crystal	space group	system	method	remark	result	observed
Lu2TiSiO7	Cm	S substituting for O (site 3 of 5), 1 in 21	HLE17	-	calculated widest band gap in the vicinity of the Fermi level 2.987 eV; calculated energy separation between the highest filled and lowest empty states 2.987 eV	-
Sc2TiVO6	R3	Hf substituting for Sc (site 2 of 2), 25% Hf	LDA+U	not the ground state	calculated widest band gap in the vicinity of the Fermi level 2.334 eV; calculated energy separation between the highest filled and lowest empty states 0.000 eV	-
ZrSSe	No. 156	-	r2SCAN	-	calculated widest band gap in the vicinity of the Fermi level 0.585 eV; calculated energy separation between the highest filled and lowest empty states 0.585 eV	ZrSSe (alloy, P-3m1): band gap 1.32 eV (optical absorption)
Pb3SSe2	No. 11	-	HSE06	-	calculated widest band gap in the vicinity of the Fermi level 0.842 eV; calculated energy separation between the highest filled and lowest empty states 0.842 eV	-
TiHf2SiO8	No. 119	Bi dopant on a Ti site (Bi_Ti), 1 in 4	DD-r2SCANH	-	calculated widest band gap in the vicinity of the Fermi level 2.819 eV; calculated energy separation between the highest filled and lowest empty states 2.724 eV; total spin magnetic moment of the cell 1 Bohr magnetons; largest on-site spin moment 0.382 Bohr magnetons	-
Al2Ga6As7Sb	No. 25	S dopant on an As site (S_As) (site 3 of 4), 1 in 14	mBEEF	-	calculated widest band gap in the vicinity of the Fermi level 0.795 eV; calculated energy separation between the highest filled and lowest empty states 0.000 eV	-
Mg2CdZn2Se5	P1	neutral Se vacancy (next to 4 Mg), 30-atom cell	HSE06	-	calculated widest band gap in the vicinity of the Fermi level 1.925 eV; calculated energy separation between the highest filled and lowest empty states 1.925 eV	-
Zn5CdSe3Te3	No. 8	Sb dopant on a Se site (Sb_Se) (site 2 of 3), 1 in 9	DD-RSH-CAM	-	calculated widest band gap in the vicinity of the Fermi level 1.214 eV; total spin magnetic moment of the cell 1 Bohr magnetons; largest on-site spin moment 0.223 Bohr magnetons	-
CdZnSi2P4	I-4	Au substituting for Cd, 1 in 5	DD-PBE0	doubtful: the moment doesn't fit the electron count, so bands are partly filled on this k-mesh	calculated widest band gap in the vicinity of the Fermi level 1.239 eV; calculated energy separation between the highest filled and lowest empty states 0.000 eV; total spin magnetic moment of the cell 0.750 Bohr magnetons; largest on-site spin moment 0.121 Bohr magnetons	-
GaAl4PAs4	Cm	-	MS-PBEl	-	calculated widest band gap in the vicinity of the Fermi level 1.696 eV; calculated energy separation between the highest filled and lowest empty states 1.696 eV	-
TiFe3Bi3PbO12	No. 1	neutral missing Bi atom (v_Bi) (site 2 of 3), 40-atom cell	N12-SX	not the ground state	calculated widest band gap in the vicinity of the Fermi level 1.626 eV; calculated energy separation between the highest filled and lowest empty states 1.626 eV; total spin magnetic moment of the cell 27 Bohr magnetons; largest on-site spin moment 4.015 Bohr magnetons	-
Mg5Zn3O8	I4/mmm	-	HISS	-	calculated widest band gap in the vicinity of the Fermi level 5.096 eV; calculated energy separation between the highest filled and lowest empty states 5.096 eV	-
InAsS3	-	P dopant on an As site (P_As) in a sheet, 1 in 4	HSEsol	-	calculated widest band gap in the vicinity of the Fermi level 1.345 eV; calculated energy separation between the highest filled and lowest empty states 1.345 eV	-
AlGa2N3	No. 157	neutral missing Ga atom (v_Ga) (site 2 of 2), 36-atom cell	HSE06	-	calculated widest band gap in the vicinity of the Fermi level 1.901 eV; calculated energy separation between the highest filled and lowest empty states 0.728 eV; total spin magnetic moment of the cell 3 Bohr magnetons; largest on-site spin moment 0.513 Bohr magnetons	AlGa2N3 (alloy, P63mc): band gap 4.09 eV (film, photoluminescence peak)
Cu2ZnSnS4	Pmn21	Ta substituting for Sn, 1 in 4	r2SCAN	-	calculated widest band gap in the vicinity of the Fermi level 0.725 eV; calculated energy separation between the highest filled and lowest empty states 0.000 eV	-
AlGa4In3P8	No. 6	neutral Ga-on-In antisite defect (Ga_In) (site 1 of 3), 32-atom cell	HSE06@PBE	-	calculated widest band gap in the vicinity of the Fermi level 1.794 eV; calculated energy separation between the highest filled and lowest empty states 1.794 eV	-
RhKTe2	No. 160	Sn dopant on a Rh site (Sn_Rh), 1 in 7	HSE06	-	calculated widest band gap in the vicinity of the Fermi level 0.490 eV; calculated energy separation between the highest filled and lowest empty states 0.264 eV; total spin magnetic moment of the cell 0.999 Bohr magnetons; largest on-site spin moment 0.145 Bohr magnetons	-
AlAsSe3	No. 12	-	LDA	-	calculated widest band gap in the vicinity of the Fermi level 0.586 eV; calculated energy separation between the highest filled and lowest empty states 0.586 eV	-
CdCN2	No. 166	Mn dopant on a Cd site (Mn_Cd), 25% Mn	HSE06	-	calculated widest band gap in the vicinity of the Fermi level 2.816 eV; calculated energy separation between the highest filled and lowest empty states 2.816 eV; total spin magnetic moment of the cell 5 Bohr magnetons; largest on-site spin moment 4.504 Bohr magnetons	-
BiSbOS2	No. 67	Se dopant on a S site (Se_S) (4-fold site), 1 in 12	HSE06+D3(BJ)	-	calculated widest band gap in the vicinity of the Fermi level 0.318 eV; calculated energy separation between the highest filled and lowest empty states 0.318 eV	-
ramsdellite TiO2	-	-	HSE06	-	calculated widest band gap in the vicinity of the Fermi level 4.135 eV; calculated energy separation between the highest filled and lowest empty states 4.135 eV	TiO2 (phase not stated): band gap 3.2 eV
Mg2Cd2ZnS5	Cm	Cu substituting for Zn, 1 in 5	B3PW91	-	calculated widest band gap in the vicinity of the Fermi level 1.688 eV; calculated energy separation between the highest filled and lowest empty states 1.613 eV; total spin magnetic moment of the cell 1 Bohr magnetons; largest on-site spin moment 0.504 Bohr magnetons	-
SrTa2O6	Pnma	-	evGW@r2SCAN	-	calculated widest band gap in the vicinity of the Fermi level 5.351 eV; calculated energy separation between the highest filled and lowest empty states 5.351 eV	band gap 4.4 eV (orthorhombic)
TaNO	C2/m	-	HSE06	-	calculated widest band gap in the vicinity of the Fermi level 3.426 eV; calculated energy separation between the highest filled and lowest empty states 3.426 eV	optical gap 2.15 eV (roughly, at an unstated temperature)